Computed values

NiScO₃ (P4mm, No. 99)
functional: GGA-PBEsol
density of electronic states g(E) within roughly 0.2 eV on either side of the Fermi level: 0.294 states/eV per atom

PtMgAs₂ (R3m, No. 160)
functional: PW91
density of electronic states g(E) within roughly 0.2 eV on either side of the Fermi level: 0.605 states/eV per atom
average Fermi velocity: 4.332 10⁵ m/s

AgNbZrLi (Pmm2, No. 25), (100) biaxial strain, ε = +1%
functional: r²SCAN
density of electronic states g(E) within roughly 0.2 eV on either side of the Fermi level: 0.879 states/eV per atom
average in-plane stress (tensile positive): 1.312 GPa

Ga₄Al (P4/nbm, No. 125), cell parameters taken from InGa₄
functional: GGA-PBEsol
density of electronic states g(E) within roughly 0.2 eV on either side of the Fermi level: 0.412 states/eV per atom

NbTaLi₂Se₆ (R3̄, No. 148)
functional: GGA-PBE
remark: doubtful
density of electronic states g(E) within roughly 0.2 eV on either side of the Fermi level: 0.131 states/eV per atom

CrCS (Pmn2₁, No. 31)
functional: r²SCAN
density of electronic states g(E) within roughly 0.2 eV on either side of the Fermi level: 0.589 states/eV per atom

In₂Cu₃Ag₃ (Pmm2, No. 25), [100] axis strained uniaxially by -1%
functional: TPSS
density of electronic states g(E) within roughly 0.2 eV on either side of the Fermi level: 0.297 states/eV per atom

CsCl-type RhFe, under biaxial strain of -4.5% in the (001) plane, other dimensions fixed
functional: GGA-PBE
density of electronic states g(E) within roughly 0.2 eV on either side of the Fermi level: 1.084 states/eV per atom
average Fermi velocity: 3.208 10⁵ m/s
degree of spin polarisation around E_F: -55.96 %
highest spin moment of any atom: 2.986 Bohr magnetons
measured: unstrained RhFe (CsCl type, Pm-3m): ordered moment = 3.3 μB (for Fe, antiferromagnetic phase, neutron diffraction)

HfTiN2 (P4/mmm), +1% biaxial strain in the (100) plane
functional: GGA-PBE
density of electronic states g(E) within roughly 0.2 eV on either side of the Fermi level: 0.410 states/eV per atom
average Fermi velocity: 7.347 10⁵ m/s

Ni₄Pt₂FeTi (Pmmm, No. 47), cell parameters taken from MnFePt₂Ni₄
functional: LDA
density of electronic states g(E) within roughly 0.2 eV on either side of the Fermi level: 0.688 states/eV per atom
degree of spin polarisation around E_F: -30.86 %
highest spin moment of any atom: 2.919 Bohr magnetons

NbWMoS6 (Cm), -1% biaxial strain in the (100) plane
functional: optB88-vdW
density of electronic states g(E) within roughly 0.2 eV on either side of the Fermi level: 0.358 states/eV per atom
strain energy per atom: 1.581 meV/atom
average in-plane stress (tensile positive): -1.344 GPa

Mn₂Sb (P4/nmm, No. 129), ferromagnetic order
functional: r²SCAN
density of electronic states g(E) within roughly 0.2 eV on either side of the Fermi level: 0.718 states/eV per atom
degree of spin polarisation around E_F: -15.59 %
highest spin moment of any atom: 3.597 Bohr magnetons
measured: Mn2Sb (P4/nmm): ordered moment = 3.87 μB (single crystal, for Mn, single-crystal neutron diffraction extrapolated to 0 K)